At the GGA-PBEsol level, Hf2FeRh [P4/mmm] (remark: without LO-TO splitting) shows a highest-frequency Γ mode without LO–TO splitting of 211 cm^-1.
At the HSEsol level, Lu4SnN2S [P-6m2] (on the lattice of Sc4SnN2S) shows a theoretical energy band gap of 0.00 eV.
According to MACE-MPA-0 (machine-learned potential), YTa3Al8 [R3m] has a formation energy per atom of -0.25 eV/atom.
At the GGA-PBEsol level, TiRuSi [I4mm] shows a formation energy per atom of -0.67 eV/atom.
At the GGA-PBEsol level, LaAuGa2 [R-3m] (-3% biaxial strain in the (0001) plane) shows a mean atomic volume of 20.9 Å³ per atom.
According to PET-OMat-S (machine-learned potential), Ag2Cu2Al5In3 [Fmm2] has an incompressibility of 65 GPa.
At the HSE06 level, Nb2CuAl [I4/mmm] shows a DOS near E_F (about ±0.2 eV) of 0.389 states/eV per atom and a mean Fermi velocity ⟨v_F⟩ of 6.079 10⁵ m/s.
At the r²SCAN level, KY2FeO6 [R-3] shows a formation energy per atom of -2.54 eV/atom.
According to LDA, graphite (C) [P63/mmc] (+2% uniaxial strain along [1-100], other dimensions held) has a lowest zone-center optical phonon frequency (negative if imaginary) of 45.31 cm^-1.
At the r²SCAN level, Ba2Li [I4/mcm] (on the lattice of Ba2Zn) shows a lowest zone-center optical phonon frequency (negative if imaginary) of -36.17 cm^-1.
At the PET-OMAD-S (machine-learned potential) level, La2YGe [P4/mmm] shows a shear modulus (VRH average) of 29.97 GPa, an E_VRH of 74.54 GPa, a C11 of 87.14 GPa, a C12 of 15.54 GPa, a C13 of 37.17 GPa and a C33 of 85.29 GPa.
At the PET-MAD-S 1.6 (machine-learned potential) level, tantalum monohydride (TaH) [Cccm] shows a mean atomic volume of 10.2 Å³ per atom.
According to HISS, beta-magnesium pyrovanadate (-0.8% uniaxial strain along [100]) has a theoretical energy band gap of 5.03 eV.
According to optB88-vdW, TaMoPd2 [Cmmm] (remark: doubtful: it includes the strain energy of another functional's geometry) has a formation energy per atom of -0.16 eV/atom.
At the LDA level, vacancy-ordered double perovskite Cs2PtBr6 [Fm-3m] shows a theoretical minimum vertical band gap of 1.006 eV. In experiments on Cs2PtBr6 (Fm-3m), the optical gap is 1.88 eV (powder).
At the BLYP level, TiPdNiSi [F-43m] (remark: doubtful: it includes the strain energy of another functional's geometry) shows a formation energy per atom of -0.41 eV/atom.